First-principles data

formula; space group; case; observed; method; remark; RI; birefringence magnitude
rock salt BaS; -; on the r2SCAN+rVV10 structure; refractive index = 2.155 (B1, rock salt, at 589 nm); r²SCAN+rVV10 with independent particles and G0W0's gap, at 589 nm; -; 2.08; 0.000
2H-MoSe₂; -; -; refractive index = 4.83 (2H, at 750 nm, Kramers-Kronig reflectivity), size of the birefringence = 1.44 (layered, uniaxial, at 1550 nm, optically negative, spectroscopic ellipsometry); r²SCAN0; of the electrons alone, at long wavelengths; 3.36; 1.55
spinel CoCr₂O₄; Fd-3m; -; -; PBE+D3; "D3 may have made this false; of the electrons alone, at long wavelengths"; 3.36; 0.000
tetragonal BaO₂; -; -; refractive index = 1.775 (at 589 nm, middle principal value); r²SCAN+D3; of the electrons alone, at long wavelengths; 1.84; 0.0733
La₂MgTiO₆; P2₁/c; -; -; HSE06+D3; of the electrons alone, at long wavelengths; 2.12; 0.0315
Li2B4O7; I41cd; -; refractive index = 1.56 (diomignite, at 589 nm, along c, synthetic), size of the birefringence = 0.055 (at 1014 nm); LDA; of the electrons alone, at long wavelengths; 1.64; 0.0594
paraelectric SbSI; Pnma; on the r2SCAN+D4 structure; SbSI (phase not stated): refractive index = 3.8 (greatest principal value); r2SCAN; of the electrons alone, at long wavelengths; 2.96; 0.971
spinel CdCr₂Se₄; Fd-3m; on the r2SCAN structure; refractive index = 3.02 (spinel, 298 K); PBEsol; on the structure from r²SCAN, of the electrons alone, at long wavelengths; 3.65; 0.000
CaFeSi₂O₆; C2/c; -; refractive index = 1.74 (hedenbergite, at 589 nm, mean refractive index), size of the birefringence = 0.025 (hedenbergite, single crystal, at 589 nm, natural mineral, gamma minus alpha); HSE06; of the electrons alone, at long wavelengths; 1.73; 0.0287
Ba3MgNb2O9; P-3m1; -; -; BLYP; of the electrons alone, at long wavelengths; 2.17; 0.0415
zinc blende ZnSe; F-43m; on the r2SCAN structure; refractive index = 2.4 (mean value); r²SCAN with independent particles and HSE06's gap, at long wavelengths; -; 2.46; 0.000
frankdicksonite (BaF₂); -; on the r2SCAN structure; refractive index = 1.46 (infrared optical material); HSE06; on the structure from r²SCAN, of the electrons alone, at long wavelengths; 1.48; 0.000
CdSnP₂ chalcopyrite; -; on the r2SCAN+rVV10 structure; refractive index = 3.1 (chalcopyrite, at 1600 nm); r²SCAN+rVV10 with independent particles and HSE06's gap; at long wavelengths; 3.16; 0.0171
Mn4Nb2O9; P-3c1; -; -; PBE+D3; "D3 may have made this false; of the electrons alone, at long wavelengths"; 2.76; 0.190
rock salt SrO; Fm-3m; -; refractive index = 1.87 (rock-salt, at 589 nm); HSE06; of the electrons alone, at long wavelengths; 1.83; 0.000
α-Li₃BO₃; -; -; -; B3LYP; of the electrons alone, at long wavelengths; 1.57; 0.0748